- YInSe3 [P21/m, no. 11]: DFT-PBEsol transverse speed of sound in a polycrystal 1.397 km/s, elastic Debye temperature 151.0 K
- hcp Pb [P63/mmc], started as hcp: DFT-r2SCAN transverse speed of sound in a polycrystal 1.002 km/s, elastic Debye temperature 107.3 K; vs experiment: Pb (Fm-3m): transverse speed of sound 0.86 km/s (298 K), Debye temperature 105 K (0 K, from elastic constants)
- La2Co2RhNi [C2/m, no. 12]: MACE-MPA-0 (machine-learned potential) transverse speed of sound in a polycrystal 1.637 km/s, elastic Debye temperature 213.5 K
- WZ AlAs: PET-OMAD-S (machine-learned potential) transverse speed of sound in a polycrystal 3.091 km/s, elastic Debye temperature 361.3 K; vs experiment: AlAs (cubic, F-43m): Debye temperature 417 K (300 K)
- MgCd5S4TeSe [Cm]: DFT-PBEsol transverse speed of sound in a polycrystal 1.804 km/s, elastic Debye temperature 203.4 K
- Be2Cd2Se3S [Cm, no. 8]: DFT-PBEsol transverse speed of sound in a polycrystal 2.392 km/s, elastic Debye temperature 288.7 K
- BiSbIn2O6 [R3, no. 146]: DFT-r2SCAN transverse speed of sound in a polycrystal 2.020 km/s, elastic Debye temperature 270.2 K
- Cu2ZnSiSSe3 [Cm, no. 8]: DFT-PBEsol transverse speed of sound in a polycrystal 2.495 km/s, elastic Debye temperature 307.1 K
- CdZn3S3Se [Pmm2]: DFT-PBEsol transverse speed of sound in a polycrystal 2.402 km/s, elastic Debye temperature 289.1 K
- K3TlBr4 [Pm-3m, no. 221]: PET-OMAD-S (machine-learned potential) transverse speed of sound in a polycrystal 1.430 km/s, elastic Debye temperature 145.3 K
- W10CuAg [Immm, no. 71]: PET-OMat-S (machine-learned potential) transverse speed of sound in a polycrystal 2.178 km/s, elastic Debye temperature 289.1 K
- K2Na2Cu4TeSe3 [Cm, no. 8]: DFT-PBEsol transverse speed of sound in a polycrystal 2.231 km/s, elastic Debye temperature 261.2 K
- Rb3KNa4S4 [I4mm, no. 107]: MACE-MPA-0 (machine-learned potential) transverse speed of sound in a polycrystal 2.036 km/s, elastic Debye temperature 223.1 K
- Mg4Mn4Si3Ge [I4mm, no. 107]: SevenNet-0 (machine-learned potential) (remark: not the ground state) transverse speed of sound in a polycrystal 2.113 km/s, elastic Debye temperature 285.2 K
- Y2PtP [Amm2]: DFT-HSE06 transverse speed of sound in a polycrystal 2.671 km/s, elastic Debye temperature 318.5 K
- BaSr5O2S4 [Cm, no. 8]: SevenNet-0 (machine-learned potential) transverse speed of sound in a polycrystal 2.575 km/s, elastic Debye temperature 291.6 K
- K4Ca2Cd2Bi3Sb [Fmm2, no. 42]: HISS transverse speed of sound in a polycrystal 1.658 km/s, elastic Debye temperature 165.5 K
- BaSrBiInS5 [Cmc21, no. 36]: PET-OMat-S+D3(BJ) (machine-learned potential) transverse speed of sound in a polycrystal 2.116 km/s, elastic Debye temperature 237.7 K
- TiNb5Fe4Pd2 [I4/mmm, no. 139]: MACE-MPA-0 (machine-learned potential) transverse speed of sound in a polycrystal 2.100 km/s, elastic Debye temperature 287.0 K
- Pt2Zn5Au [I4/mmm, no. 139]: PET-OMAD-S (machine-learned potential) transverse speed of sound in a polycrystal 1.774 km/s, elastic Debye temperature 244.6 K
- La2Rh4CoNiB2 [I4/mmm]: DFT-PBEsol transverse speed of sound in a polycrystal 2.640 km/s, elastic Debye temperature 362.4 K
- NaAlSeS [C2, no. 5]: PET-OMat-S (machine-learned potential) transverse speed of sound in a polycrystal 1.888 km/s, elastic Debye temperature 214.1 K
- BaCuAuF6 [C2]: DFT-PBEsol transverse speed of sound in a polycrystal 1.691 km/s, elastic Debye temperature 225.1 K
- Ca2MgCdO4 [Cmmm, no. 65]: DFT-PBEsol transverse speed of sound in a polycrystal 4.065 km/s, elastic Debye temperature 581.0 K